Calculated properties

Q: What does LDA give for Hf3SnN [Cmcm]?
A: The bulk modulus K is 162 GPa.

Q: What does r2SCAN give for orthorhombic tantalum monoboride (TaB) [Cmcm]?
A: The bulk modulus K is 301 GPa.
As measured, it has a bulk modulus of 302 GPa (compression measurement).

Task: estimate the r2SCAN+rVV10 result for tetragonal Al2 O1 Sc4 [I4/mmm].
Answer: bulk modulus K 86 GPa

Q: What does r2SCAN give for Zr4CN3 [Pm-3m]?
A: The bulk modulus K is 256 GPa.

Task: estimate the r2SCAN+U result for orthorhombic Fe1 Mn1 Nb4 O12 [P2_12_12].
Answer: bulk modulus K 152 GPa

Q: What does r2SCAN give for MgNiGe [Pnma]?
A: The bulk modulus K is 107 GPa.

Task: estimate the r2SCAN result for orthorhombic Cu2 Li1 Zn2 [Cmcm].
Answer: bulk modulus K 98 GPa

Task: estimate the r2SCAN+rVV10 result for tetragonal Ag1 Cd1 In1 Se3 [I-42d].
Answer: bulk modulus K 54 GPa